Compound & Space group & Case & Method & Remark & Result & experiment \\
\hline
Cd4Se3Te & Pm & - & GW (G₀W₀@PBEsol) & - & calculated widest gap near the Fermi level 0.730 eV; calculated gap between filled and empty levels 0.730 eV & - \\
La2YLuO6 & P2_1/c & neutral Lu-on-Y antisite defect, pure-element reservoirs, 40-atom supercell & DFT-PBEsol & - & defect formation energy -0.02 eV & - \\
Y7ScSi8 & C2/m & dopants on nearby sites & HSE12s & doubtful: it includes the strain energy of another functional's geometry & interaction energy of the pair (negative for attraction) -0.034 eV & - \\
Sr4O2TeSe & Amm2 & - & DFT (LDA) & doubtful: it includes the strain energy of another functional's geometry & energy of mixing from Sr2OTe and Sr2OSe in the Cmcm structure 7.777 meV/atom & - \\
Ru5Ir (10-10) surface & P-62m & 8.1 Å thick & r2SCAN+SOC & - & work function 4.38 eV & - \\
ZrPtSe2Te2 & Cm & 2D form, 1L nanosheet & HSEsol & doubtful & ionization energy 5.35 eV & - \\
Ca2Fe2P2CN & Imma & - & PET-OMat-S (machine-learned potential) & - & volume 14.0 Å³/atom & - \\
Nb5W4Al & P4/mmm & - & DFT-HSE06 & doubtful: it includes the strain energy of another functional's geometry & energy of formation -0.10 eV/atom & - \\
V2CSn MAX phase (11-20) surface & - & 7.7 Å thick & DFT-r2SCAN & - & mean distance to the nearest neighbour 2.185 Å; distance between the film's outermost nuclei 6.689 Å; shortest distance between two atoms 1.928 Å & - \\
Y2MnGa3 & P6_3/mmc & - & r2SCAN+rVV10 & doubtful: it includes the strain energy of another functional's geometry & energy of formation -0.62 eV/atom & - \\
Ca4Au2Ge & R-3m & (10-11) surface, 12.9 Å film & DFT-r2SCAN & - & work function 2.72 eV & - \\
ScAl4N5 & Cm & neutral Al-site vacancy (site 1 of 4), pure-element reservoirs, 50-atom supercell & DFT-PBEsol & - & defect formation energy 9.37 eV & - \\
Ti5Nb (010) surface & Amm2 & 4.9 Å thick & r2SCAN+D3(BJ)-ATM & - & density of states within about 0.2 eV of the Fermi level 1.590 states/eV per atom & - \\
InBiS2 (010) surface & C2/m & 5.6 Å thick & DFT-HSE06 & - & ionization energy 5.48 eV & - \\
USi2 & I41/amd & (100) surface, 5.8 Å film & BEEF-vdW & - & density of states within about 0.2 eV of the Fermi level 2.709 states/eV per atom & - \\
HgZn3S3Te & P3m1 & - & DFT-HSE06 & - & energy of formation -0.64 eV/atom & - \\
Chevrel-phase Mo3Se4 & - & Ag at the Mo position, 1 out of 12 & DFT-r2SCAN & doubtful: the k-mesh, or the interpolation on it, may be too coarse & change in volume per atom -1.223 % & - \\
ZrTiPd (001) surface & P4/nmm & 10.5 Å thick & DFT-PBEsol & - & surface energy 2.42 J/m2 & - \\
Au2AgIn (100) surface & I-4m2 & 8.2 Å thick & DFT-r2SCAN & - & work function 4.45 eV & - \\
HfMn8Al3 & P3m1 & - & r2SCAN+rVV10 & doubtful & density of states within about 0.4 eV of the Fermi level 0.794 states/eV per atom; spin polarisation near the Fermi level -36.85 %; largest spin moment on one atom 3.269 μB & - \\
K3ZnH5 & I4/mcm & - & PBEsol+D3 & - & volume 16.2 Å³/atom & volume = 17.83 Å³/atom (diffraction) \\
Cd2SnSiAs4 & I-4 & - & DFT-PBEsol & - & elastic constant C44 37.83 GPa; Poisson's ratio (Hill average) 0.302; longitudinal speed of sound in a polycrystal 4.259 km/s; transverse speed of sound in a polycrystal 2.266 km/s; elastic Debye temperature 255.4 K & - \\
NbSi & P213 & (001) surface, 10.0 Å film & DFT-HSE06 & - & work function 3.99 eV & - \\
h-W2N3 & - & - & HSE12s & - & calculated band gap 0.00 eV & - \\
HgAl2Te2Se2 & P1 & - & DFT-PBEsol & doubtful & hole mass (harmonic mean over directions) 0.777 m_e & - \\
Na2NiFeF7 weberite & - & - & DFT-HSE06 & not the ground state & calculated widest gap near the Fermi level 3.430 eV; calculated gap between filled and empty levels 3.430 eV; largest spin moment on one atom 4.274 μB & ordered moment = 5 μB (weberite, for Fe) \\
orthorhombic CaH2 & - & - & N12 & - & volume 11.3 Å³/atom & volume = 12.23 Å³/atom (293 K, diffraction) \\
CaZn2GaAl (100) surface & I-4m2 & 10.1 Å thick & r2SCAN+SOC & - & work function 3.96 eV & - \\
RuOsTe4 (110) surface & P2/m & 6.4 Å thick & PET-OMAD-S (machine-learned potential) & - & surface energy 0.66 J/m2 & - \\
Ta2MoIr3 & Pmc2_1 & - & DFT-r2SCAN & - & volume 15.5 Å³/atom & - \\
PbSn5Se6 & C2/m & neutral Ar interstitial, 36-atom cell, from the pure elements & DFT (LDA) & doubtful: it includes the strain energy of another functional's geometry & defect formation energy 2.07 eV & - \\
In3Ga4Sb7 & I-4m2 & neutral Sb-site vacancy (site 2 of 4), 28-atom simulation cell & DFT-r2SCAN & - & mean outward shift of the defect site's first shell of neighbours -0.239 Å; largest shift of a host atom 0.877 Å & - \\